Computed values

derived from HSE06, and from the study of doping limits (r2SCAN+rVV10, against HSE06's band edges) predicts that PdSeO3 (space group P21/m) has a doping-limit window width of 2.65 eV.
r2SCAN predicts that CaCu₂Zn₉ (space group I4₁/amd) has a net magnetic moment μ of 0.0 μB/atom.
r2SCAN predicts that MgInGaO₄ (001) (space group P4₁22) has a specific surface energy of 1.5 J m-2.
r2SCAN gives Hf₂CuGa₃ (space group R3̄m) a bulk modulus K of 137 GPa.
r2SCAN+rVV10 predicts that Zn₃TeSe₂ (space group P3m1) has a ρ_calc of 5.49 g/cc, a decomposition energy ΔEd (compound minus competing phases) of 27 meV per atom and a cohesive energy of the solid of 2.86 eV per atom.
HSE06 predicts that a neutral O vacancy in LiNdGeO4 (space group Pbcn) (remark: 4f moments left out) has a vacancy-induced change in total magnetic moment of 0.00 μ_B.
BEEF-vdW, on RPBE's structures gives Ni₂PdSi₄ (101̄1) (space group R3̄m) a H adsorption energy (BEEF-vdW) of -0.33 eV, a BEEF-vdW adsorption energy of CO of -0.82 eV and a hydrogen adsorption energy minus CO adsorption energy calculated with the BEEF-vdW functional of 0.49 eV.
r2SCAN predicts that PaMgPt₂ (space group Fm3̄m) has a ρ_calc of 13.80 g/cc, a decomposition energy ΔEd (compound minus competing phases) of 56 meV per atom, a cohesive energy of the solid of 5.77 eV per atom and a DOS at EF of 0.70 per eV per atom.
r2SCAN+rVV10 predicts that CdSn₂As₂ (space group I4₁/amd) has a modulus of rigidity of 19 GPa and a Young's modulus (Y) of 51 GPa.
r2SCAN predicts that W₃Fe₂Si₃ (space group P6₃/mcm) (remark: the magnetic order is undecided) has a net magnetic moment μ of 0.5 μB/atom.
r2SCAN+rVV10 predicts that BiAlTeO₆ (space group P312) has a bulk modulus K of 159 GPa.
the study of adsorption in BEEF-vdW (on RPBE's structures) gives the (101) surface of Sr3NiZn2 (space group Pnma) a BEEF-vdW ensemble spread of the H* binding energy of 0.17 eV, a BEEF-vdW ensemble spread of the S* binding energy of 0.31 eV and a BEEF-vdW ensemble uncertainty in the adsorption energy difference between H and S of 0.19 eV.
r2SCAN+rVV10 gives sodalite-type Ca₄Al₆O₁₃ a ρ_calc of 2.61 g/cc, a decomposition energy ΔEd (compound minus competing phases) of 71 meV per atom and a cohesive energy of the solid of 6.28 eV per atom. In experiments on it, the density is 2.5 g/cm³ (sodalite type, single crystal, directly measured density).
HSE06 gives AuP (space group Imma) a volume of 25 A^3/atom.
r2SCAN predicts that the (131) surface of HfZr2C2 (space group C2/m) has a specific surface energy of 1.9 J m-2.
a hybrid's calculation of manganese's light (HSE06 ΔSCF on r2SCAN+U's structure, scaled to measurement) predicts that spinel ZnGa₂O₄ (space group Fd3̄m) has a Mn²⁺ emission energy of 2.416 eV.